First-principles data

With r2SCAN+D3(BJ), we obtain for AuBiOSe [P4/nmm] a crystallographic density D_x of 11.14 g cm⁻³, a mean NN distance of 2.566 Å, a cell parameter a of 3.937 Å, a lattice constant c of 9.637 Å and a ⟨d_NN⟩ (Au site, 8-fold coordination) of 2.798 Å.
Calculations on La2Al2Se3S [Cm] with HSE06 hybrid DFT yield a crystallographic density D_x of 5.166 g cm⁻³, a mean NN distance of 2.605 Å, a cell parameter a of 8.484 Å, a lattice parameter b of 8.259 Å, a lattice constant c of 5.975 Å and an angle between the a and c axes of the conventional cell of 112.7 degrees.
Calculations on V2CuGa [P4/mmm] with r2SCAN meta-GGA yield a crystallographic density D_x of 7.542 g cm⁻³, a mean NN distance of 2.531 Å, a cell parameter a of 3.580 Å, a lattice constant c of 4.040 Å and a ⟨d_NN⟩ (Ga site, 12-fold coordination) of 2.643 Å.
Calculations on InTaTe4 [P2/c] with r2SCAN meta-GGA yield a crystallographic density D_x of 7.077 g cm⁻³, a mean NN distance of 2.768 Å, a cell parameter a of 6.331 Å, a lattice parameter b of 8.439 Å, a lattice constant c of 7.088 Å and an angle between the a and c axes of the conventional cell of 92.61 degrees.
Calculations on Mg2Hg4Se3S3 [P1] with r2SCAN meta-GGA yield a crystallographic density D_x of 6.177 g cm⁻³, a mean NN distance of 2.521 Å, a cell parameter a of 6.896 Å, a lattice parameter b of 7.292 Å, a lattice constant c of 7.296 Å and a ⟨d_NN⟩ (Mg site, 4-fold coordination) of 2.498 Å.
With r2SCAN meta-GGA, we obtain for Cd2PtAg [P4/mmm] a crystallographic density D_x of 12.26 g cm⁻³, a mean NN distance of 2.878 Å, a cell parameter a of 2.988 Å, a lattice constant c of 8.008 Å and a ⟨d_NN⟩ (Cd site, 13-fold coordination) of 3.004 Å.
Calculations on BaSrPt2O6 [Amm2] with r2SCAN meta-GGA yield a crystallographic density D_x of 9.014 g cm⁻³, a mean NN distance of 2.145 Å, a cell parameter a of 7.688 Å, a lattice parameter b of 3.238 Å, a lattice constant c of 10.53 Å and a ⟨d_NN⟩ (Sr site, 8-fold coordination) of 2.581 Å.
With HSE06 hybrid DFT, we obtain for Sb2Ti4O11 [C2/m] a crystallographic density D_x of 4.965 g cm⁻³, a mean NN distance of 1.892 Å, a cell parameter a of 14.86 Å, a lattice parameter b of 3.718 Å, a lattice constant c of 10.17 Å and an angle between the a and c axes of the conventional cell of 133.3 degrees.
With r2SCAN meta-GGA, we obtain for TiMnRhSn [F-43m] a crystallographic density D_x of 9.160 g cm⁻³, a mean NN distance of 2.673 Å, a cell parameter a of 6.173 Å and a ⟨d_NN⟩ (Sn site, 8-fold coordination) of 2.673 Å.
Calculations on RbGeP [R3m] with r2SCAN meta-GGA yield a crystallographic density D_x of 3.884 g cm⁻³, a mean NN distance of 2.771 Å, a cell parameter a of 3.773 Å, a lattice constant c of 19.67 Å and a ⟨d_NN⟩ (Rb site, 14-fold coordination) of 3.657 Å.
With DFT (PBEsol), we obtain for Ce2TeH4 [R-3m] a crystallographic density D_x of 6.635 g cm⁻³, a mean NN distance of 2.419 Å, a cell parameter a of 3.943 Å, a lattice constant c of 22.97 Å and a ⟨d_NN⟩ (Ce site, 7-fold coordination) of 2.364 Å.
With r2SCAN+D3(BJ), we obtain for GaInS3 [Cmc2_1] a crystallographic density D_x of 4.185 g cm⁻³, a mean NN distance of 2.326 Å, a cell parameter a of 3.762 Å, a lattice parameter b of 19.23 Å, a lattice constant c of 6.157 Å and a mean Ga–neighbor distance (6 nearest neighbors) of 2.684 Å. Experiment gives it a = 3.811, b = 19.06, c = 6.194 Å (on the paper's own axes).